Computed values

| Compound | Space group | System | measured | Theory | Remark | Result |
|---|---|---|---|---|---|---|
| Bi4GeTe7 | P-3m1 | under an applied pressure of 4 GPa | - | rVV10 | - | ΔV/V0 -8.303 % |
| Ga2Al3As4Sb | R3m | +3.6% biaxial strain in the (10-10) plane, other dimensions held | - | PET-OMat-S (machine-learned potential) | - | strain energy 26.96 meV atom⁻¹; average in-plane stress (tensile positive) 4.413 GPa |
| Cu2O (cuprous oxide) | Pn-3m | biaxially strained by +2.4% in the (111) plane, cell otherwise fixed | unstrained Cu2O (cuprite, Pn-3m): highest zone-centre phonon 605 cm⁻¹ (single crystal, infrared reflectance with Kramers-Kronig transformation) | DFT-PBEsol | without LO-TO splitting | highest-frequency Γ mode without LO–TO splitting 609 cm-1 |
| CdI2-type hafnium disulfide | - | - | - | PET-MAD-S 1.6+D3(BJ) (machine-learned potential) | - | volume 22.4 A^3/atom |
| MoAs (molybdenum monoarsenide) | P63/mmc | - | - | DFT-PBE | - | near-Fermi-level density of states (DOS, window half-width ≈ 0.2 eV) 0.498 states/eV per atom; mean magnitude of the group velocity on the Fermi surface 5.339 10⁵ m/s |
| moissanite-6H (silicon carbide) | - | initial space group P63mc | SiC (3C, F-43m): smallest direct gap 6.0 eV (298 K) | DFT-HSE06 | - | calculated Eg (direct) 4.169 eV |
| CHfPbSn | R3m | - | - | PET-OMAD-S (machine-learned potential) | doubtful: it includes the strain energy of another functional's geometry | formation enthalpy 0.25 eV atom⁻¹ |
| Er2Fe5Pb | Cmcm | - | - | DFT-PBE | - | a-axis lattice constant 4.165 Å; unit-cell parameter b 15.60 Å; lattice parameter c 8.764 Å |